Simulation summary

formula, space group, system, functional, remark, result, measured
CoPTe, Pmn21, "neutral P vacancy, 24-atom cell", r2SCAN+rVV10, -, density of states within about 0.4 eV of the Fermi energy 0.308 states/eV per atom, -
Pb6SSe2Te3, P1, "neutral Va_{Pb} (next to 4 Se and 2 Te), 24-atom cell", LDA, -, calculated width of the largest electronic gap close to EF 0.487 eV; calculated occupied-unoccupied gap 0.000 eV, -
TaW7, P4/mmm, -, r2SCAN+rVV10, -, density of states within about 0.4 eV of the Fermi energy 0.362 states/eV per atom, -
MgNi2Cu3(0001) surface, R-3m, 6.3 Å film, r2SCAN, doubtful, density of states within about 0.2 eV of the Fermi energy 0.580 states/eV per atom, -
VPd(001) surface, P4/nmm, 11.9 Å film, r2SCAN+D3(BJ)+SOC, doubtful, density of states within about 0.2 eV of the Fermi energy 1.203 states/eV per atom, -
MoPd2(100) surface, Cmcm, 8.2 Å film, vdW-DF3-opt1, -, calculated band-gap energy 0.00 eV, -
CaMgF4, I4_1md, -, HSE06, -, volume 13.4 A^3/atom, -
Hf3Pt2NiAl3, P-62m, -, PET-OMat-S (machine-learned potential), -, Hill shear modulus 65.29 GPa; VRH-averaged elastic modulus E 171.2 GPa; single-crystal elastic constant C11 237.4 GPa; single-crystal elastic constant C12 94.44 GPa; single-crystal elastic constant C13 131.9 GPa; single-crystal elastic constant C33 173.0 GPa, -
ordered Ga0.5Al1.5NSb, Cmm2, "Se_{Sb}, 1 in 8", MS-B86bl, -, density of states within about 0.4 eV of the Fermi energy 0.217 states/eV per atom, -
WSi5C6, P2, "P substituting for C (next to 3 Si and 1 W), 1 in 12", BEEF-vdW, -, density of states within about 0.4 eV of the Fermi energy 0.324 states/eV per atom, -
Sr2PdZnAl6, R-3, "Pb_{Al}, 1 in 24", r2SCAN+SOC, -, density of states within about 0.4 eV of the Fermi energy 0.284 states/eV per atom, -
C49 TiSi2, Cmcm, -, rev-vdW-DF2, -, density of states within about 0.4 eV of the Fermi energy 0.285 states/eV per atom, -
CoNi6Ge, Amm2, far pair, PBEsol, -, density of states within about 0.4 eV of the Fermi energy 1.248 states/eV per atom; spin polarisation near the Fermi level -47.58 %; total spin magnetic moment of the cell 7.677 Bohr magnetons; maximum atom-resolved spin moment 1.812 Bohr magnetons; energy change ΔE on forming the pair from isolated defects 0.162 eV, -
magnesium cyanamide (MgCN2), P6_3/mmc, "(11-20) face, 4.9 Å film", HSE06, -, electron affinity χ 1.80 eV, -
YV2Pd9, P4/mmm, -, PBEsol, -, unit cell dimension a 3.909 Å; cell length c 11.73 Å, -
TiMoAl2, Imm2, "(010) surface, 6.3 Å film", r2SCAN+D3(BJ)-ATM, -, E_surf 2.24 J/m², -
KIn2ClBr2, I4/mmm, -, r2SCAN, -, electron band mass 0.33 mₑ, -
NiFe2Se4(001) surface, C2/m, 5.2 Å film, PBEsol, -, net spin moment 0.04 μB per atom, -
Ta6WMo, I4/mmm, "(100) surface, 6.9 Å film", r2SCAN, -, density of states within about 0.2 eV of the Fermi energy 1.173 states/eV per atom, -
YbMn2Ge2, I4/mmm, -, AM05, 4f moments left out, density of states within about 0.4 eV of the Fermi energy 0.629 states/eV per atom; spin polarisation near the Fermi level -19.67 %; maximum atom-resolved spin moment 2.078 Bohr magnetons, "ordered moment = 3.03 μB (for Mn, at 10 K, by neutron diffraction, on a powder)"
La3Ta2N6, I4/mmm, "(101) surface, 4.0 Å film", optB88-vdW, -, work function Φ 2.72 eV, -
Ti4RhPd(110) surface, P4/mmm, 8.6 Å film, HSE06, doubtful: it includes the strain energy of another functional's geometry, E_surf 2.19 J/m², -
MgAlGaS2Se2, P1, -, HSE06, -, calculated band-gap energy 3.48 eV, -
ordered Sc0.6In0.2Ga0.2N, Imm2, -, PBEsol, -, min. optical phonon freq. at Γ (imag. as negative) 12.38 1/cm, -